Calculated properties

compound  symmetry  system  experiment  functional  V/N [Å^3/atom]
RuCu2Co2  #139  -  -  MACE-MPA-0 (machine-learned potential)  12.0
Al2TaNbO8  #30  (100) biaxial strain, ε = -0.75%  -  MACE-MPA-0 (machine-learned potential)  10.3
B1 HfN  -  -  volume 11.53 Å³/atom (diffraction)  LDA  11.2
CdZnSeTe  R3m  -2.4% biaxial strain in the (10-10) plane  -  Stillinger-Weber (force field)  27.3
Rb2Cu3S4  #69  -  -  SevenNet-0 (machine-learned potential)  24.0
ordered MoS1.5Se0.5  #156  +3.6% axial strain in the [1-100] direction  -  PBE+D3(BJ)  18.3
Rb2HgF4  I4/mmm  at 2 GPa  -  r²SCAN  19.8
NaHg3  Pm-3m  -  -  PET-OMAD-S (machine-learned potential)  23.2
TaWGe2Si2  Cm  -  -  PET-OMAD-S (machine-learned potential)  14.6
Fe7CoPdNi5  #99  -  -  PET-OMat-S (machine-learned potential)  11.4
SrPbTi2O6  #123  -  -  revTPSS  12.2
Mg3BiH3  #221  -  -  PBE  21.7
GeO2  Cc  -0.75% biaxial strain in the (001) plane  unstrained GeO2 (P42/mnm): volume 9.26 Å³/atom (diffraction)  PET-OMAD-S (machine-learned potential)  16.1
Na2TiO3  #71  -  -  MACE-MPA-0 (machine-learned potential)  11.0
FeCo9  #187  -  -  EAM (force field)  11.2
rutile SnO2  -  +1% axial strain in the [001] direction  unstrained SnO2 (P42/mnm): volume 11.92 Å³/atom (diffraction)  PBEsol  12.2
InVSe4  #14  -  -  PBEsol  21.1
ordered W0.5Mo0.5S2  #8  -  -  PET-OMAD-S+D3(BJ) (machine-learned potential)  16.3
KMgYH6  #156  -  -  r²SCAN  10.7
Zr2GeSiO8  #82  +0.8% axial strain in the [100] direction  -  PBE  10.5
ordered Al0.5Ga0.5P  #156  -  -  MACE-MPA-0 (machine-learned potential)  20.9
FeNiB2  #119  (110) biaxial strain, ε = -3%  -  MACE-MPA-0 (machine-learned potential)  7.5
1T-PtSe2  P-3m1  -  volume 20.18 Å³/atom (diffraction)  LDA  19.2
ordered Na0.75Li0.25S  #156  (0001) biaxial strain, ε = +2%  -  PBEsol+D3(BJ)  19.9